formula, symmetry, case, functional, remark, calculated E_gap [eV], measured
Ti₂AlN MAX phase, -, "+1% biaxial strain parallel to (0001), zero out-of-plane strain", PBEsol, -, 0.00, "unstrained Ti2AlN (MAX phase, P63/mmc): band gap 0 eV (a metal, no gap)"
Cu1 O1 Te1 Y1, P4/nmm, -, HSE06, -, 2.13, -
ordered Ge₀.₈Sn₀.₁Si₀.₁, Cm, -, HISS, -, 0.78, -
Ag1 Y1 Zn1, P-6m2, lattice parameters set to YAgAl values, HSE06, -, 0.00, -
Bi1 Ca1 Li1, P6₃mc, -, PBE0, -, 1.96, -
Cl6 Na2 Sn1 Sr1, R3, -, HSE06, -, 4.72, -
Ni1 O2 Zn1, Pmmm, -, DD-r2SCANH, -, 2.78, -
rutile MoO₂, P4₂/mnm, sheared by +3.6% between the [110] and [001] axes, r2SCAN, -, 0.00, -
Ge2 Sc1, Cmcm, "(001) biaxial strain, ε = -1%", HSE12s, -, 0.00, "unstrained Ge2 Sc1 (Cmcm): band gap 0 eV (a metal, no gap)"
Cl1 F1, P2₁/c, -, HSE06+D3, -, 4.39, -
Ba2Te3S, P1, -, HISS, doubtful: the gap is so narrow that the bands may be crossed or inverted, 0.14, -
S6 Se2 Sn3 Ti1, C2/m, -, HSE06, -, 1.07, -
15R-SiC, R3m, "+1.6% uniaxial strain along [11-20], other dimensions held", r2SCAN, -, 2.19, "unstrained SiC (15R, R3m): band gap 2.9 eV (300 K)"
anti-ThCr2Si2-type La₂BiO₂, -, "+1.6% biaxial strain parallel to (001), zero out-of-plane strain", revTPSS, -, 0.00, -
Cu2 Mg1 Sn1 Te4, I-42m, -, PBE0, -, 1.63, -
C4 Si3 W1, Amm2, "(001) biaxial strain, ε = -3%", HSE06, -, 0.00, -